First-principles data

compound & space group & case & observed & method & computed electronic band gap [eV] \\
\hline
CdSiO3 & Ibam & on the lattice of ZnSiO3 & unstrained CdSiO3 (P21/c): band gap = 5.1 eV (powder, 10 K, synchrotron UV-VUV luminescence excitation edge) & HSE & 4.12 \\
Pb2Sb2O4BrCl & Amm2 & uniaxial strain ε = -1.6% along [001] & - & sX-LDA & 2.46 \\
CaCdBi & I4/mmm & - & - & LDA (VWN) & 0.00 \\
CaCuPtSi2 & I-4m2 & -1.2% biaxial strain in the (001) plane & - & HSE & 0.00 \\
CsLiZnO2 & I-4m2 & - & - & DD-r2SCANH+SOC & 5.53 \\
BiAsO4 & Pbcn & - & - & evGW@r2SCAN & 4.79 \\
MgCdSSe & P3m1 & +2% biaxial strain in the (0001) plane & - & GGA-PBEsol & 1.29 \\
MgCd4SeTe4 & Imm2 & - & - & HISS & 2.03 \\
CsRbAu2 & P4/mmm & - & - & HSE & 0.74 \\
Ge2Se & P21/m & - & - & SOGGA11 & 0.00 \\
NaLiTeO4 & I-4 & +0.8% uniaxial strain along [110] & - & B3LYP & 4.88 \\
LiScC & F-43m & -1% uniaxial strain along [111] & - & GGA-PBEsol & 0.90 \\